Computed values

ordered In1.5Al0.5S3 [#146]
functional: DFT-LDA
remark: doubtful: it includes the strain energy of another functional's geometry
enthalpy of formation: -0.86 eV/atom

TiGeSi [F222], Al substituting for Si, 1 in 12
functional: MACE-MPA-0 (machine-learned potential)
substitution energy: 0.17 eV

Cu (110), 6.3 Å film
functional: EAM (force field)
surface formation energy: 1.48 J m-2
experiment: Cu (Fm-3m): mean surface energy = 1.75 J/m² (in ultra high vacuum or helium)

Nb2PdO3S3 [#8], isolated sheet, 2 layers
functional: PBE+D3(BJ)
N(E) within ~0.2 eV of EF: 0.132 states/eV per atom

HfTiO4 [P21]
functional: hybrid DFT (HSE06)
computed width of the largest electronic gap close to EF: 4.367 eV
computed energy gap between occupied and unoccupied states: 4.367 eV
experiment: HfTiO4 (orthorhombic, Pbcn): optical gap = 3.42 eV (nanostructure, nanocrystalline sputtered film, allowed indirect transition, optical transmission)

BiSbSe3 [#62]
functional: DFT (PBE)
mean atomic volume: 30.3 Å^3/atom

SnZr3Si4S2O14 [#6]
functional: SCAN
remark: doubtful: it includes the strain energy of another functional's geometry
enthalpy of formation: -2.82 eV/atom

BaMnAu2 [P4/mmm], (110) surface, 4.9 Å film
functional: DFT (PBEsol)
average nearest-neighbor distance: 2.807 Å
height difference between the highest and lowest nuclei in the film: 3.248 Å
shortest interatomic distance: 2.616 Å

In3PAs2 (010) [#44], 12.8 Å film
functional: DFT (PBEsol)
computed minimum direct band gap: 0.735 eV
experiment: bulk In3PAs2 (alloy, F-43m): band gap = 0.7 eV (0 K, transmission edge and photoluminescence)

ordered Zr0.5Ti0.5Si2 [#6]
functional: DFT (r2SCAN)
N(E) within ~0.4 eV of EF: 0.245 states/eV per atom

TiS3 [#11], isolated sheet, 1 layer
functional: DFT-LDA
valence band maximum below the vacuum level: 5.60 eV

MoWNbSi6 (100) [#42], 4.6 Å film
functional: PET-OMat-S (machine-learned potential)
surface formation energy: 1.90 J m-2

ZrHfS3Se [#8]
functional: DFT-LDA
hole eff. mass (directional harmonic avg.): 0.537 m_0

Ga2AlAsSb2 [Imm2], (100) surface, 6.4 Å film
functional: DFT (PBE)
average nearest-neighbor distance: 2.590 Å
height difference between the highest and lowest nuclei in the film: 4.937 Å
shortest interatomic distance: 2.472 Å

pyrite-type PtBi2 [Pa-3]
functional: rev-vdW-DF2
computed VBM–CBM gap: 0.00 eV
experiment: band gap = 0 eV (a metal, no gap)

TiHfSrBaO6 [#47]
functional: SevenNet-0+D3(BJ) (machine-learned potential)
Debye temperature derived from elastic moduli: 530.9 K

SnHfSr2O6 [#12], aluminum substitutional on tin, 1 in 4
functional: DFT (PBEsol)
a-axis lattice constant: 9.849 Å
unit-cell edge length b: 5.700 Å
unit-cell parameter c: 5.728 Å
average nearest-neighbor distance at the 6-coordinate dopant site: 1.955 Å
volume change per atom: -1.897 %

CdPb3S4 (11-20) [#166], 4.2 Å film
functional: DFT (PBE)
CBM depth below vacuum: 2.97 eV

WGeSi (010) [#65], 12.1 Å film
functional: PET-MAD-S 1.6 (machine-learned potential)
surface formation energy: 1.61 J m-2

In2GaAl3As6 [C2/m], neutral In vacancy, 36-atom cell, from the pure elements
functional: DFT (r2SCAN)
E_f: 0.93 eV

Tl3GeF7 [#127]
functional: RPBE
remark: doubtful: it includes the strain energy of another functional's geometry
enthalpy of formation: -2.11 eV/atom

ordered Hf0.5Zr0.5Mo2 [#216], titanium substitutional on hafnium, 1 in 4
functional: PET-OMat-S (machine-learned potential)
substitution energy: 0.56 eV

FeCo2Ni [R3m]
functional: DFT (PBE)
total magnetic moment per atom: 1.57 Bohr magnetons per atom

cubic perovskite CdCsBr3
functional: DFT (r2SCAN)
electron effective mass: 0.19 m_0

α-PbF2 [Pnma], Bi substituting for Pb, 1 in 8
functional: DFT-LDA
remark: doubtful: it includes the strain energy of another functional's geometry
substitution energy: 2.49 eV

TiRuNiAl [P4mm], (110) surface, 8.6 Å film
functional: DFT (PBEsol)
average nearest-neighbor distance: 2.492 Å
height difference between the highest and lowest nuclei in the film: 6.603 Å
shortest interatomic distance: 2.426 Å

TiTaAgAl3 [Amm2]
functional: DFT (PBE)
a-axis lattice constant: 4.156 Å
unit-cell edge length b: 3.987 Å
unit-cell parameter c: 11.99 Å
ρ: 6.983 g/cm^3
average nearest-neighbor distance: 2.756 Å
shortest interatomic distance: 2.733 Å

B1 PbSe, neutral vacant lead site, 32-atom cell
functional: SCAN
remark: doubtful: the moment doesn't fit the electron count, so bands are partly filled on this k-mesh
total spin moment ms of the cell: 0.569 μB
highest spin moment of any atom: 0.028 μB

ordered ZnS0.8Se0.2 [#160]
functional: rVV10
remark: doubtful: it includes the strain energy of another functional's geometry
enthalpy of formation: -0.86 eV/atom

CuCo (10-10) [#194], 4.3 Å film
functional: RPBE
remark: doubtful: it includes the strain energy of another functional's geometry
surface formation energy: 1.99 J m-2

Co6Fe2MnSi3 [#139], neutral antisite manganese on the cobalt sublattice (next to 2 Fe, 2 Mn and 4 Si), 24-atom cell, from the pure elements
functional: DFT (PBE)
E_f: 0.20 eV

YSc2N3 [Cmcm], (001) surface, 9.3 Å film
functional: DFT (r2SCAN)
surface formation energy: 1.13 J m-2